Calculated properties

compound	space group	theory	a-axis lattice constant [Å]	b [Å]	c-axis lattice parameter [Å]	β angle [deg]	lab value
In6S7	P21/m	revPBE	9.359	3.979	17.931	102.49	a = 9.088 Å (on the paper's own axes)